PtIn2 in Fm-3m by DFT-PBE (remark: doubtful: it includes the strain energy of another functional's geometry) => formation energy -0.44 eV per atom
sellaite (MgF$_2$), (001) surface, 10.8 Å thick film by DFT-PBEsol => ionization energy 7.88 eV
V-Ir compound VIr$_3$ in I4/mmm, point defect $\mathrm{Au_{Ir}}$ (site 2 of 2), 1/24 substitution by PET-MAD-S 1.6 (machine-learned potential) => substitutional energy 1.10 eV
SnSi$_2$Ge$_3$ in I$\bar{4}$m2 by DFT-r2SCAN => formation energy 0.07 eV per atom
scandium aluminum gallium nitride Sc$_8$AlGaN$_{10}$ in R$\bar{3}$m by SevenNet-l3i5+D3(BJ) (machine-learned potential) (remark: doubtful: the cell and its end members may not have kept one structure) => energy of mixing ΔE$_{mix}$ (reference states: Sc$_4$GaN$_5$ and Sc$_4$AlN$_5$, both in space group R$\bar{3}$m) 0.977 meV/atom
(010) Ta$_3$CN$_2$ surface in Amm2, 18.4 Å thick film by DFT-r2SCAN (remark: doubtful: it includes the strain energy of another functional's geometry) => γ$_{surf}$ 3.27 J/m^2
α-SnO, ultrathin sheet, 2 ML by BLYP => calculated E$_g$^dir 2.254 eV [lab value: bulk SnO (P4/nmm): smallest direct gap = 2.5 eV]
CaGe in Cmcm, (001) surface, 11.8 Å film by SevenNet-0 (machine-learned potential) => γ$_{surf}$ 0.68 J/m^2
(100) Pb$_4$S$_2$SeTe surface in C2/m, 14.1 Å thick film by PET-OMat-S (machine-learned potential) => γ$_{surf}$ 0.35 J/m^2
tetragonal SrC2 in I4/mmm, (110) surface, 5.8 Å film by DFT-r2SCAN => average nearest-neighbor distance 1.764 angstrom, slab thickness between the outermost nuclei 2.928 angstrom, minimum nearest-neighbour distance 1.257 angstrom
(100) Sc$_4$O$_3$Se$_2$S surface in C2, 8.8 Å thick film by DFT-PBE (remark: doubtful: the cells may differ in a second way, such as a distortion that only some of them made, so their differences needn't come from the stated change) => average nearest-neighbor distance 2.167 angstrom, slab thickness between the outermost nuclei 8.970 angstrom, minimum nearest-neighbour distance 1.982 angstrom
(010) MgZn$_3$S$_3$Se surface in Cm, 7.8 Å thick film by TPSS (remark: doubtful: it includes the strain energy of another functional's geometry) => γ$_{surf}$ 0.35 J/m^2
gallium aluminum phosphide Ga$_3$Al$_2$P$_5$ in R3m, (11$\bar{2}$0) surface, 3.9 Å thick film by WC => electron affinity (EA) 3.62 eV
(11$\bar{2}$0) MgGeN$_2$ surface in P3m1, 6.5 Å thick film by DFT-PBE => calculated bandgap 1.04 eV [lab value: MgGeN2 (Pna21): band gap = 4.28 eV (film, optical transmittance)]
zirconium ruthenium phosphide ZrRuP in Pnma, point defect $\mathrm{As_{P}}$, 1/8 substitution by TPSS => DOS near E$_F$ (about ±0.4 eV) 0.547 states/eV per atom
ZrSnN2Cl2 in C2/m, sheet, 1 layer by DFT-PBE => ionization energy 7.05 eV
CaHfCd6 in P4/mmm, neutral Hf vacancy, 32-atom cell by DFT-PBEsol => average nearest-neighbor outward relaxation at the defect site -0.040 angstrom, maximum atomic displacement in the host lattice 0.057 angstrom
Pt-Ni-Al compound PtNiAl$_3$ in P3m1 by MACE-MPA-0 (machine-learned potential) => K$_0$ 147 GPa
Ca-Ag compound CaAg$_3$ in Pm$\bar{3}$m by PET-OMat-S (machine-learned potential) => K$_0$ 54 GPa
SnPb5C2Ge4 in C2 by PET-OMAD-S (machine-learned potential) => cell volume per atom 26.2 Å³ per atom
TaWTe4 in P-6m2 by rev-vdW-DF2 => formation energy -0.17 eV per atom
(110) rocksalt PbSe surface, 4.4 Å thick film by DFT-PBE => electron affinity (EA) 3.26 eV [lab value: PbSe (Fm-3m): electron affinity = 4.2 eV]
In₃TeSeS, 2D sheet by DFT-PBEsol (remark: doubtful: it includes the strain energy of another functional's geometry) => alloy formation energy referenced to the corresponding In$_3$Se$_2$S and In$_3$Te$_2$S sheets -1.771 meV/atom
lithium rhodium hydride Li$_4$RhH$_4$ in I4/m, point defect $\mathrm{N_{H}}$, 1/16 substitution by DFT-PBE (remark: doubtful: it includes the strain energy of another functional's geometry) => substitutional energy 0.03 eV